orthorhombic Cd1 Hg1 Se2 in Pmn21 / MACE-MPA-0+D3(BJ) (machine-learned potential) (remark: without LO-TO splitting) / maximum zone-center phonon frequency (no LO-TO splitting) 176 1/cm
monoclinic Co1 Ni2 Pt1 in C2/m / MACE-MPA-0 (machine-learned potential) (remark: without LO-TO splitting) / maximum zone-center phonon frequency (no LO-TO splitting) 238 1/cm
Fe3Ni2 in Fmmm / EAM (force field) (remark: without LO-TO splitting) / maximum zone-center phonon frequency (no LO-TO splitting) 370 1/cm
tetragonal barium metatitanate in P4mm, -0.5% biaxial strain in the (100) plane / PBEsol (remark: without LO-TO splitting) / maximum zone-center phonon frequency (no LO-TO splitting) 514 1/cm; vs lab value: unstrained BaTiO3 (P4mm): highest zone-centre phonon 515 cm⁻¹ (single crystal, Raman)
rhombohedral Al2 As1 In2 Sb3 in R3m / PBE (remark: without LO-TO splitting) / maximum zone-center phonon frequency (no LO-TO splitting) 336 1/cm
hexagonal Cl2 I1 Rb3 in P-6m2 / LDA (remark: without LO-TO splitting) / maximum zone-center phonon frequency (no LO-TO splitting) 165 1/cm
tetragonal Al2 Cu1 in I4/mmm, at 6 GPa / SevenNet-l3i5 (machine-learned potential) (remark: without LO-TO splitting) / maximum zone-center phonon frequency (no LO-TO splitting) 337 1/cm
δ-tungsten mononitride in P-6m2, -1.5% biaxial strain in the (11-20) plane, other dimensions held / CHGNet 0.3.0 (machine-learned potential) (remark: without LO-TO splitting) / maximum zone-center phonon frequency (no LO-TO splitting) 304 1/cm
orthorhombic Al8 As7 Sb1 in Pmm2 / PET-OMat-S (machine-learned potential) (remark: without LO-TO splitting) / maximum zone-center phonon frequency (no LO-TO splitting) 376 1/cm
monoclinic Al1 Ga5 Sb6 in Pm / PET-OMat-S (machine-learned potential) (remark: without LO-TO splitting) / maximum zone-center phonon frequency (no LO-TO splitting) 310 1/cm
BN in P-6m2 / GFN1-xTB (tight binding) (remark: without LO-TO splitting) / maximum zone-center phonon frequency (no LO-TO splitting) 1255 1/cm; vs lab value: BN (hexagonal, AA' stacking, P63/mmc): highest zone-centre phonon 1366 cm⁻¹ (Raman spectroscopy)
hcp cobalt metal in P63/mmc / PBEsol (remark: without LO-TO splitting) / maximum zone-center phonon frequency (no LO-TO splitting) 266 1/cm
Ni3Pd in P63/mmc / SevenNet-l3i5 (machine-learned potential) (remark: without LO-TO splitting) / maximum zone-center phonon frequency (no LO-TO splitting) 261 1/cm
cubic Mg3 O4 Zn1 in Pm-3m, +0.75% shear strain between [001] and [110] / r²SCAN (remark: without LO-TO splitting) / maximum zone-center phonon frequency (no LO-TO splitting) 532 1/cm
rhombohedral Cl4 Cs1 La1 in R-3m, at 1.5 GPa / WC (remark: without LO-TO splitting) / maximum zone-center phonon frequency (no LO-TO splitting) 258 1/cm
TiSiC2 in P63mc, -3% biaxial strain in the (0001) plane, other dimensions held / PBEsol (remark: without LO-TO splitting) / maximum zone-center phonon frequency (no LO-TO splitting) 846 1/cm
monoclinic Co2 Li3 O6 V1 in C2/m / SevenNet-l3i5 (machine-learned potential) (remark: without LO-TO splitting) / maximum zone-center phonon frequency (no LO-TO splitting) 562 1/cm
rock-salt HfN in Fm-3m, -3% uniaxial strain along [001] / RPBE (remark: without LO-TO splitting) / maximum zone-center phonon frequency (no LO-TO splitting) 546 1/cm
ScGa2AlN4 in P-42m / PBE (remark: without LO-TO splitting) / maximum zone-center phonon frequency (no LO-TO splitting) 679 1/cm
rhombohedral Fe3 Mn3 O8 in R-3m / MACE-MPA-0 (machine-learned potential) (remark: not the ground state; without LO-TO splitting) / maximum zone-center phonon frequency (no LO-TO splitting) 555 1/cm
monoclinic Hg5 Mg1 O6 in Cm / MACE-MPA-0 (machine-learned potential) (remark: without LO-TO splitting) / maximum zone-center phonon frequency (no LO-TO splitting) 481 1/cm
trigonal titanium(IV) oxide (TiO2) in P3221, +1.6% biaxial strain in the (0001) plane, other dimensions held / rev-vdW-DF2 (remark: without LO-TO splitting) / maximum zone-center phonon frequency (no LO-TO splitting) 934 1/cm; vs lab value: unstrained TiO2 (rutile, P42/mnm): highest zone-centre phonon 24.78 THz (B2g mode, Raman scattering)
zinc-blende HgSe in F-43m, +1.2% biaxial strain in the (111) plane / LDA (remark: without LO-TO splitting) / maximum zone-center phonon frequency (no LO-TO splitting) 134 1/cm; vs lab value: unstrained HgSe (F-43m): highest zone-centre phonon 132 cm⁻¹ (far-infrared reflectivity)
trigonal Cd4 Hg2 S1 Se5 in P3m1 / PET-OMAD-S (machine-learned potential) (remark: without LO-TO splitting) / maximum zone-center phonon frequency (no LO-TO splitting) 252 1/cm